DFT results

Formula	Symmetry	Case	Method	Result	measured
CsUAgSe3	Cmcm	-	PBEsol	volume per atom 29.1 Å³/atom	volume 29.85 Å³/atom (153 K, diffraction)
monoclinic AsGaIn$_{5}$PSb$_{4}$	Cm, #8	-	r2SCAN	excess enthalpy over a mechanical mixture of Cm In$_{5}$GaAs$_{2}$Sb$_{4}$ and Cm In$_{5}$GaP$_{2}$Sb$_{4}$ -0.001 meV/atom	-
HfNb2WN4	P-6m2	(11-20) surface, 4.5 Å film	r²SCAN+SOC	work function 3.86 eV	-
tetragonal Al$_{3}$Co$_{2}$Nb	P4/mmm, #123	-	r2SCAN	cell parameter a 2.839 Å; lattice parameter c 9.685 Å	-